{"formula": "LiCoMn3O8", "sg": "R-3m", "xc": "PBE+U", "total magnetic moment per atom [μ_B/atom]": 0.69}
{"formula": "HfMoZr2Te8", "case": "free-standing 2D crystal", "xc": "HSE03", "remark": "doubtful: the run may have ended in a false, metastable or unconverged electronic or spin state", "total magnetic moment per atom [μ_B/atom]": 0.18}
{"formula": "MoSn2S6", "sg": "C2/m", "case": "+2% strain along the [100] axis, no transverse cell relaxation", "xc": "rev-vdW-DF2", "total magnetic moment per atom [μ_B/atom]": 0.08}
{"formula": "antiperovskite Fe3GaN", "xc": "DFT (r2SCAN)", "total magnetic moment per atom [μ_B/atom]": 1.24}
{"formula": "antiperovskite Mn3GaC", "sg": "Pm-3m", "xc": "DFT (r2SCAN)", "total magnetic moment per atom [μ_B/atom]": 1.70, "observed": "saturation moment per atom 0.852 μB (cubic perovskite, ferromagnetic cubic phase)"}
{"formula": "Ni", "sg": "Im-3m", "xc": "DFT (PBEsol)", "total magnetic moment per atom [μ_B/atom]": 0.56, "observed": "Ni (bcc, Im-3m): saturation moment per atom 0.52 μB (film under 3.5 nm thick on GaAs(001))"}
{"formula": "ZrTiMn4", "sg": "P-3m1", "xc": "DFT (PBE)", "total magnetic moment per atom [μ_B/atom]": 0.34}
{"formula": "Cs2TiPCl", "sg": "P-6m2", "xc": "hybrid DFT (HSE06)", "total magnetic moment per atom [μ_B/atom]": 0.36}
{"formula": "CrN", "sg": "I4/mmm", "case": "(100) in-plane biaxial strain of -1.2%", "xc": "DFT (PBEsol)", "total magnetic moment per atom [μ_B/atom]": 0.00}
{"formula": "BaCr2Bi2O", "sg": "P4/mmm", "xc": "LDA+U", "total magnetic moment per atom [μ_B/atom]": 1.08}
{"formula": "Cu2CdSnO4", "sg": "P-3m1", "case": "pressure: 8 GPa", "xc": "DFT (PBEsol)", "remark": "doubtful", "total magnetic moment per atom [μ_B/atom]": 0.07}
{"formula": "VAlO3", "sg": "R3c", "case": "(10-10)-layered antiferromagnetic order", "xc": "HSEsol", "total magnetic moment per atom [μ_B/atom]": 0.00}
{"formula": "half-Heusler GdPtBi", "xc": "DFT (PBEsol)", "total magnetic moment per atom [μ_B/atom]": 2.33, "observed": "saturation moment per atom 2.167 μB (single crystal, in a saturating field, 1.4 K, high-field magnetisation)"}
{"formula": "CrB2O4F", "sg": "P32", "xc": "PBE+U", "total magnetic moment per atom [μ_B/atom]": 0.12}
{"formula": "ZrMn2 Laves phase", "case": "ferromagnetic configuration", "xc": "vdW-DF-cx", "total magnetic moment per atom [μ_B/atom]": 0.33}
{"formula": "CrVO3F", "sg": "Cmcm", "xc": "PBE+U", "total magnetic moment per atom [μ_B/atom]": 0.67}